Formula & Symmetry & System & measured & Theory & Remark & Result \\
\hline
Sc2Cu2Al2InSn & Cmmm & +0.75% biaxial strain in the (100) plane & - & r2SCAN & - & density of states within about 0.2 eV of the Fermi energy 0.425 states/eV per atom; E(ε) − E(0) 0.994 meV per atom; average in-plane stress (tensile positive) 1.205 GPa \\
triclinic C$_{3}$Se$_{8}$ & P$\bar{1}$ & - & - & r²SCAN+D3(BJ) & - & largest C–ligand distance in the first coordination shell 1.866 Å \\
In2TeSe & P63mc & - & - & PET-MAD-S 1.6+D3(BJ) (machine-learned potential) & - & E$_{form}$ -0.55 eV per atom \\
rhombohedral CuTiNS & R$\bar{3}$m & 8 GPa & - & r2SCAN & - & average volume per atom 12.2 Å3/atom \\
hexagonal YNi$_{3}$Si$_{2}$ & P6/mmm & - & - & LDA & without LO-TO splitting & highest-frequency Γ mode without LO–TO splitting 433 1/cm \\
cubic RbCdCl$_{3}$ & Pm$\bar{3}$m & - & - & LDA & - & theoretical E$_{g}$ 1.47 eV \\
monoclinic Pd$_{8}$SbP$_{2}$ & C2/m & ε$_{biax}$ = +1.5% in the (100) plane, all other strains zero & - & LDA & - & density of states within about 0.4 eV of the Fermi energy 0.422 states/eV per atom \\
TiRu3CN3 & P3m1 & - & - & PBEsol & - & average volume per atom 10.0 Å3/atom \\
triclinic Hg$_{6}$TeSe$_{5}$ & P1 & - & - & PET-OMat-S (machine-learned potential) & - & E$_{form}$ -0.16 eV per atom \\
trigonal InAlAs$_{2}$ & P3m1 & - & - & HSE06 & - & theoretical E$_{g}$^dir 1.135 eV \\
CrS & P63/mmc & -1.2% biaxial strain in the (0001) plane & - & LDA & - & E(ε) − E(0) 2.007 meV per atom; average in-plane stress (tensile positive) -1.553 GPa \\
monoclinic CBr$_{2}$OS & P2$_{1}$/c & - & - & rVV10 & doubtful & electron effective mass 2.53 m_0 \\
SeO2 & Pmc21 & +1.5% biaxial strain in the (100) plane & unstrained SeO2 (P42/mbc): refractive index 1.76 (at 589 nm) & TASK & - & onset energy of strong light absorption (abs. coeff. 10/μm) 5.129 eV; reflectance at 589 nm 9.860 %; n(589 nm) 1.915; k at 589 nm 0.000; n(193 nm) 2.151; k at 193 nm 1.016 \\
orthorhombic perovskite PbZrO$_{3}$ & Pbam & biaxial ε$_{∥}$ = +1%, (001) plane & unstrained PbZrO3 (Pbam): volume 14.25 Å³/atom (300 K, diffraction) & PBEsol & - & average volume per atom 14.3 Å3/atom \\
rhombohedral In$_{3}$Ga$_{4}$SbAs$_{6}$ & R3m & biaxial ε$_{∥}$ = -2%, (0001) plane & - & r2SCAN & - & average volume per atom 25.3 Å3/atom \\
monoclinic CaMg$_{5}$ZnCu & C2/m & - & - & PBEsol & - & E$_{form}$ -0.07 eV per atom \\
triclinic Zn$_{2}$In$_{2}$GaGe & P$\bar{1}$ & ordered, space group P$\bar{1}$, 33% unlike pairs & - & PET-OMAD-S (machine-learned potential) & - & E$_{form}$ 0.07 eV per atom \\
HfAu4Cd & C2/m & on the lattice of HfAu4Zn & - & PBEsol & - & density of states within about 0.2 eV of the Fermi energy 0.299 states/eV per atom; G$_{VRH}$ 49.11 GPa; E$_{VRH}$ 136.0 GPa; Poisson's ratio from the Hill-averaged bulk and shear moduli 0.384; speed of sound (longitudinal, polycrystalline) 3.865 km/s; polycrystalline transverse sound velocity 1.675 km/s \\
Ca3Mg2Au2P4 & P-3m1 & +3.6% shear strain between [0001] and [1-100] & - & r2SCAN & - & E(ε) − E(0) 3.178 meV per atom; stress in shear 1.336 GPa \\
Pd2AuCuSn4 & P312 & - & - & r2SCAN & - & average volume per atom 20.4 Å3/atom \\
tetragonal La$_{2}$Er$_{2}$In$_{2}$O & I4/mmm & - & - & r2SCAN & - & spin polarization near the Fermi level -80.92 %; max. atomic spin moment m$_{s}$ 2.851 μB \\
orthorhombic Ag$_{9}$Li & Pmmm & using the Ag$_{9}$Cu cell parameters & - & HSE06 & - & theoretical E$_{g}$ 0.00 eV \\
trigonal La$_{3}$Y$_{2}$AlO$_{9}$ & P3m1 & using the La$_{3}$Y$_{2}$ScO$_{9}$ cell parameters & - & M11 & - & theoretical E$_{g}$^dir 9.572 eV \\
Y2Ni4AlSi3 & P-4m2 & - & - & RPA@r²SCAN & doubtful: it includes the strain energy of another functional's geometry & E$_{form}$ -0.78 eV per atom \\
Cs2GaH4F & P4/mmm & - & - & PBEsol & - & polycrystalline transverse sound velocity 1.849 km/s; elastic Debye temperature θ$_{D}$ 226.6 K \\
InAl5P2As4 & P3m1 & -1.5% biaxial strain in the (0001) plane & - & PBEsol & - & theoretical E$_{g}$ 0.43 eV \\
rhombohedral Tl$_{3}$WO$_{3}$F$_{3}$ & R3 & 2 GPa & - & HSE06 & - & theoretical E$_{g}$ 4.21 eV \\
tetragonal MgAg$_{5}$Zn$_{2}$ & I4/mmm & - & - & PET-OMAD-S (machine-learned potential) & - & lowest ω$_{opt}$(Γ) (< 0 if imaginary) -35.34 1/cm \\
rhombohedral SrGeBr$_{6}$ & R$\bar{3}$m & - & - & r2SCAN & - & electron effective mass 0.33 m_0 \\
rhombohedral MgVH$_{6}$ & R$\bar{3}$m & - & - & PBEsol & - & E$_{form}$ 0.25 eV per atom \\
cubic Pt & Fm$\bar{3}$m & -3.6% strain along the [001] axis, no transverse cell relaxation & unstrained Pt (Fm-3m): band gap 0 eV (a metal, no gap) & r2SCAN & - & theoretical E$_{g}$ 0.00 eV \\
FeS3U & Cmcm & - & - & LDA & - & net magnetic moment μ 0.40 μ_B/atom \\